Computed values

According to PBEsol, intermetallic CaLaPt2Zn2 (P-3m1) has a bulk modulus of 71 GPa.
According to HSE06, GaAlPBi (Pmm2) (same cell size and shape as GaAlPSb) has a calculated bandgap energy of 0.5 eV.
At the PET-OMat-S (machine-learned potential) level, intermetallic CoAu (P4/nmm) (remark: without LO-TO splitting) shows a highest-frequency Γ mode without LO–TO splitting of 235 cm-1.
At the HISS+SOC level, intermetallic BaMgZnAl (F-43m) (at 1.5 GPa) (remark: without LO-TO splitting) shows a highest-frequency Γ mode without LO–TO splitting of 206 cm-1.
According to HSE06, Ga2SeTe2 (Imm2) (at 8 GPa) has a calculated minimum vertical band gap of 1.484 eV. When Ga2SeTe2 (defect zincblende with ordered vacancy planes, F-43m) at ambient pressure is measured, the band gap is 1.22 eV (optical transmission and reflectance).
At the PBEsol level, Hf2NbSb (P4/mmm) shows a direction-averaged resistivity scaling figure of merit (ρ0λ) of 13.75 10⁻¹⁶ Ω m², a bulk resistivity × MFP, basal plane of 15.61 10⁻¹⁶ Ω m², a bulk resistivity × MFP, c direction of 11.11 10⁻¹⁶ Ω m², a ν (Hill average) of 0.273, a longitudinal sound velocity vl (polycrystalline) of 4.455 km s⁻¹ and an isotropic aggregate VS of 2.490 km s⁻¹.
At the PBEsol level, TiVMo2O6 (R3) (+1.2% biaxial strain in the (0001) plane) (remark: doubtful: it relaxed to a cell whose proportions differ from the given one's by over 8%; without LO-TO splitting) shows a highest-frequency Γ mode without LO–TO splitting of 611 cm-1.
At the HSE06 level, MoIr3 (P63/mmc) (+1.5% biaxial strain in the (0001) plane) shows a calculated bandgap energy of 0.0 eV.
At the PBEsol level, Na2SrOsO6 (sodium strontium osmium oxide) (Fm-3m) shows a volume per atom of 15 Å^3/atom.
According to r2SCAN, CdCu2GeS2Se2 (Fmm2) has a lowest zone-centre optic mode frequency (negative when imaginary) of 52.38 cm-1, a directionally averaged lattice thermal conductivity κL at 300 K of 3.969 W/(m·K) and an average κL at 300 K (isotopically pure) of 4.002 W/(m·K).
According to r²SCAN+rVV10, Ti2InS (titanium indium sulfide) (R3m) has an E_f of -0.9 eV atom⁻¹.
According to WC, B3 MgTe (-3% biaxial strain in (111), no Poisson relaxation) has an E_strain of 16.64 meV per atom and an average in-plane stress (σxx + σyy)/2 (tensile > 0) of -2.803 GPa.